Simulation summary

LDA run on HfZr3C2N2 (Cm), biaxial ε∥ = -4.5%, (001) plane (remark: doubtful: the k-mesh, or the interpolation on it, may be too coarse) finished: N(E) within ~0.2 eV of EF = 0.249 states/eV per atom
PBEsol run on Pb2ZrTiO6 (P4/mmm), at 5 GPa, started as Cmmm finished: ΔH relative to P4/mmm = 0.000 meV/atom
PBE run on stishovite (SiO2) finished: computed direct band gap = 5.404 eV [measured: optical gap = 8.75 eV (single crystal, 290 K, optical absorption threshold)]
MACE-MPA-0 (machine-learned potential) run on Ru5Ir (R32), -2% axial strain in the [11-20] direction finished: energy relative to the unstrained structure = 11.22 meV/atom, tension-positive uniaxial stress = -12.94 GPa
PET-OMat-S (machine-learned potential) run on K3Au3Sb2 (R-3m), +0.75% uniaxial strain along [0001] (remark: without LO-TO splitting) finished: highest phonon wavenumber at q = 0 (without LO–TO splitting) = 180 cm⁻¹
RPBE+D3 run on B6P (R-3m) finished: atomic volume = 8.8 Å3/atom
r2SCAN run on Ga2NSb (R3m) finished: N(E) within ~0.2 eV of EF = 0.269 states/eV per atom
r2SCAN run on Zr2As3NS12 (Pm) finished: electron effective mass = 0.77 m0
PBEsol run on B1 BeO (remark: doubtful: it includes the strain energy of another functional's geometry) finished: ΔE relative to P42/mnm = 414.6 meV/atom
PET-OMat-S (machine-learned potential) run on In2Sb2SeSTe4 (Imm2) finished: atomic volume = 29.5 Å3/atom
r2SCAN run on InGaPAs (Pm), biaxial ε∥ = +1.5%, (100) plane finished: atomic volume = 24.7 Å3/atom
PBEsol run on B1 LiCl, -1% axial strain in the [111] direction finished: computed E_gap = 6.15 eV [measured: unstrained LiCl (Fm-3m): band gap = 9.5 eV (approximate, exciton absorption not clearly separated, optical absorption)]
PBEsol run on CrTiSiN (R3m), biaxial ε∥ = -1%, (0001) plane finished: atomic volume = 11.2 Å3/atom
rev-vdW-DF2 run on Ge2Si (P3m1), biaxial ε∥ = +3%, (0001) plane finished: atomic volume = 23.8 Å3/atom
LDA run on rock-salt SrO (Fm-3m) (remark: doubtful) finished: direction-averaged hole mass mh (harmonic mean) = 0.814 m0
PBEsol run on WSeO6 (Pmm2) finished: density = 5.556 g/cm3, average nearest-neighbor distance = 1.778 Å, unit cell dimension a = 3.700 Å, unit cell dimension b = 7.324 Å, c = 3.957 Å, average distance from the Se site to its 5 nearest neighbors = 1.823 Å
PBE0 run on ScGaN2 (R-3m) finished: computed direct band gap = 3.171 eV
HSE06@PBE run on ZnSn5O6 (P4mm) finished: computed E_gap = 1.16 eV
HSE06 run on MgSnCSe (R3m), uniaxially strained by -2.4% along [11-20], zero transverse strain finished: computed direct band gap = 0.177 eV
PBEsol run on Co3Pt2Cu3 (P4mm) finished: unit cell dimension a = 3.645 Å, c = 7.262 Å, density = 13.04 g/cm3, average nearest-neighbor distance = 2.518 Å, minimum first-shell coordination distance d_min of Co = 2.435 Å, longest Co–X distance (X = first-shell neighbor) = 2.674 Å
LDA run on A-type Y2O3, biaxial ε∥ = +1%, (10-10) plane finished: energy relative to the unstrained structure = 1.264 meV/atom, mean in-plane stress (negative in compression) = 1.568 GPa
optB88-vdW run on YTaSe2Te2 (P-6m2) finished: N(E) within ~0.4 eV of EF = 0.853 states/eV per atom
PBE run on CsAuSe (Cmcm), uniaxially strained by +3.6% along [100], zero transverse strain (remark: without LO-TO splitting) finished: highest phonon wavenumber at q = 0 (without LO–TO splitting) = 222 cm⁻¹
PBEsol run on CsCl-type NiZr finished: formation energy from the elements = -0.35 eV atom⁻¹ [measured: NiZr (Cmcm): formation enthalpy = -101 kJ/mol, or -0.523 eV per atom (give or take 0.016, by direct synthesis calorimetry)]
rev-vdW-DF2 run on WGeO4 (P4/mmm) finished: formation energy from the elements = -1.63 eV atom⁻¹
HSE06@PBE run on MoO3, sheet, -1.2% biaxial strain in its plane finished: computed direct band gap = 3.954 eV
r2SCAN+rVV10 run on NbW3S7Se (Pm), under biaxial strain of +2% in the (001) plane, other dimensions fixed finished: computed E_gap = 0.00 eV
PBE run on Fe2PBr (R3m) finished: density = 5.024 g/cm3, average nearest-neighbor distance = 2.219 Å, unit cell dimension a = 3.612 Å, c = 19.53 Å, average distance from the Fe site to the atoms in its nearest-neighbour shell = 2.202 Å
PBE run on GeNbCSn (Pmm2) finished: N(E) within ~0.2 eV of EF = 0.599 states/eV per atom, average vF = 4.377 10⁵ m/s
rigid-ion Morse (force field) run on Ruddlesden-Popper Sr2TiO4 finished: atomic volume = 13.8 Å3/atom [measured: volume = 13.58 Å³/atom (diffraction)]
PBEsol run on delta-WN (P-6m2), under biaxial strain of +2% in the (0001) plane, other dimensions fixed finished: computed E_gap = 0.00 eV
RPBE run on FeAl (Pm-3m), -2% uniaxial strain along [001] finished: atomic volume = 12.2 Å3/atom [measured: unstrained FeAl (Pm-3m): volume = 12.32 Å³/atom (diffraction)]